How well do first-principles methods describe C6H16N6O6 (P21/c)?

Volume
- calculated, r2SCAN+rVV10: 8.23 Å³/atom
- experiment: 8.92 Å³/atom (diffraction)